AlN2Sc [P3m1] (uniaxially strained by -0.75% along [11-20]) was studied in r2SCAN meta-GGA, where its volume equals 12.4 Å³ per atom. Within AM05, CdInGaSe2Te2 [C2] (+2.4% uniaxial strain along [001]) is found to have a volume of 31.2 Å³ per atom. Within PET-MAD-S 1.6 (machine-learned potential), Hg2Rb2SeTe [C2/m] is found to have a volume of 43.4 Å³ per atom. Li2NaRbS2 [P4mm] was studied in DFT-LDA, where its volume equals 20.3 Å³ per atom. Al3In2Sb5 [I-4m2] (external pressure of 1 GPa) was studied in DFT (PBEsol), where its volume equals 30.6 Å³ per atom. Within PET-OMAD-S (machine-learned potential), bcc V is found to have a volume of 12.9 Å³ per atom. Experiment gives it a volume of 13.88 Å³/atom (diffraction). Within MACE-MPA-0 (machine-learned potential), cubic perovskite CaFeO3 [Pm-3m] is found to have a volume of 11.5 Å³ per atom. K2SnSrTe4 [I-42m] was studied in MS1, where its volume equals 38.4 Å³ per atom. ILaTe [P4/nmm] was studied in DFT (PBEsol), where its volume equals 33.0 Å³ per atom. Within r2SCAN meta-GGA, BaCu3Rh2 [P6/mmm] (remark: doubtful) is found to have a volume of 16.7 Å³ per atom. Within r2SCAN meta-GGA, YCN2F [Cmcm] is found to have a volume of 11.8 Å³ per atom. Within vdW-DF3-opt1, KAlTe2 [C2] is found to have a volume of 40.4 Å³ per atom. Within MACE-MPA-0 (machine-learned potential), PdAg4Sn [C2/m] is found to have a volume of 18.3 Å³ per atom. Within GFN1-xTB (tight binding), Al4P3Sb [Amm2] (uniaxially strained by -1.2% along [100]) is found to have a volume of 22.0 Å³ per atom. Within WC, half-Heusler GePtTi [F-43m] is found to have a volume of 17.5 Å³ per atom. GeMgO4Zn2 [Pmm2] was studied in DFT-LDA, where its volume equals 12.9 Å³ per atom.